ZrGaMg2 in I4/mmm; PET-OMAD-S (machine-learned potential); lowest optical phonon at the zone centre (negative if imaginary): 65.97 cm⁻¹
orthorhombic ordered In0.5Al0.5P0.25As0.75 in Cmmm, No. 65; HSE06 hybrid DFT; density of states within about 0.2 eV of the Fermi level: 0.381 states/eV per atom
monoclinic Hf3PtS2Se6 in P2/m, No. 10, uniaxially strained by +0.5% along [010]; rev-vdW-DF2; energy relative to the unstrained cell: 0.209 meV/atom; uniaxial stress, positive in tension: 0.625 GPa
Rn in Fm-3m, started as fcc; HSE06+D3; theoretical band gap: 6.07 eV
trigonal ScInS2 in P-3m1, No. 164; SG4; elastic constant C33: 114.8 GPa; elastic constant C44: 14.33 GPa; Poisson's ratio (Hill average): 0.311; longitudinal speed of sound in a polycrystal: 4.418 km/s; transverse speed of sound in a polycrystal: 2.316 km/s; elastic Debye temperature: 276.5 K
monoclinic SrBa2YTe4 in P2/m, No. 10; r2SCAN meta-GGA; bulk modulus: 39 GPa
trigonal Zr2PtS2Se4 in P3m1, No. 156; r2SCAN+rVV10; volume: 23.2 Å³ per atom
orthorhombic KAgO2 in Pmmm, No. 47; HSE06 hybrid DFT; formation energy: -0.57 eV per atom
triclinic Mg2CdAs2O8 in P-1, No. 2; MS-B86bl (remark: doubtful: it includes the strain energy of another functional's geometry); formation energy: -1.67 eV per atom
tetragonal ordered In0.5Ga0.25Al0.25S in I-4, No. 82; DFT-LDA (remark: doubtful: it includes the strain energy of another functional's geometry); formation energy: -0.72 eV per atom
monoclinic CrNbCN in C2/m, No. 12; r2SCAN meta-GGA; density: 7.021 g/cm³; mean distance to the nearest neighbour: 2.097 Å; lattice constant a: 10.22 Å; lattice constant b: 3.084 Å; lattice constant c: 5.198 Å; β of the conventional cell: 99.18 °
AuCd2 in Immm; DFT (PBEsol) (remark: without LO-TO splitting); highest zone-center phonon: 148 cm⁻¹
triclinic C5H4As2O3Se2 in P-1, No. 2, under an applied pressure of 2 GPa; DD-RSH-CAM; theoretical smallest direct gap: 3.054 eV
orthorhombic Ir5Ni in Cmmm, No. 65; DFT (PBEsol); lowest optical phonon at the zone centre (negative if imaginary): 113.5 cm⁻¹
C6H18AlCl3N2 in Pnma, -1% uniaxial strain along [100]; B1WC; theoretical smallest direct gap: 7.380 eV
monoclinic Zr2N2O in C2/m, No. 12, +2% equibiaxial strain in (100); MACE-MPA-0 (machine-learned potential); volume: 12.8 Å³ per atom
monoclinic ordered Sc2S0.5Se2.5 in C2/m, No. 12, uniaxially strained by +1.6% along [100]; r2SCAN meta-GGA; density of states within about 0.2 eV of the Fermi level: 0.062 states/eV per atom; energy relative to the unstrained cell: 1.727 meV/atom; uniaxial stress, positive in tension: 1.474 GPa
orthorhombic SrFeN2 in Cmce, No. 64, +1.5% equibiaxial strain in (100); r2SCAN meta-GGA; longest distance from Fe to its first shell of neighbours: 1.883 Å; strain normal to the (100) plane: -1.011 %
hexagonal Bi2Si3O9 in P6_3/m, No. 176; r2SCAN+D3(BJ); formation energy: -2.51 eV per atom
tetragonal Fe3N2 in I4/mmm, No. 139, ferromagnetic; r2SCAN meta-GGA; volume: 9.6 Å³ per atom
Ca3Hf2Se7 in I4/mmm; r2SCAN meta-GGA; formation energy: -1.63 eV per atom
tetragonal ordered Fe2NiIn0.5Ga0.5 in P-4m2, No. 115; r2SCAN meta-GGA; density: 8.647 g/cm³; mean distance to the nearest neighbour: 2.514 Å; lattice constant a: 4.126 Å; lattice constant c: 5.927 Å; mean distance from the In site to its 8 nearest neighbours: 2.594 Å
trigonal Ba3As2S8 in P-3m1, No. 164; DFT-LDA; electron effective mass: 0.38 electron masses
NbSe in P-6m2; r2SCAN meta-GGA; volume: 17.8 Å³ per atom
monoclinic C6F4I2 in P2_1/c, No. 14, under biaxial strain of +2% in the (001) plane, other dimensions fixed; r2SCAN+rVV10+SOC; electron effective mass: 0.76 electron masses
trigonal Nb4CoPtAl6 in P-3m1, No. 164, -1.6% equibiaxial strain in (0001); DFT (PBEsol); volume: 14.6 Å³ per atom
triclinic C4N5Se3 in P-1, No. 2; r2SCAN+D3(BJ)-ATM+SOC; density of states within about 0.4 eV of the Fermi level: 0.186 states/eV per atom
MnP-type zirconium monotelluride; MACE-MPA-0 (machine-learned potential); volume: 24.5 Å³ per atom; vs observed: volume 24.20 Å³/atom (293 K, diffraction)
KHgN3O6 in R3; r2SCAN meta-GGA (remark: doubtful); hole mass (harmonic mean over directions): 1.461 m_e
TiTa4Fe5 in P4/mmm; DFT (PBEsol) (remark: doubtful); density of states within about 0.2 eV of the Fermi level: 0.764 states/eV per atom; spin polarisation near the Fermi level: 69.24 %
tetragonal Pt4Co4Ga in I4/mmm, No. 139; r2SCAN meta-GGA; bulk modulus: 208 GPa
tetragonal ordered AlTe0.5S0.5 in P4/mmm, No. 123; WC; density of states within about 0.2 eV of the Fermi level: 0.350 states/eV per atom; mean Fermi velocity: 8.283 10⁵ m/s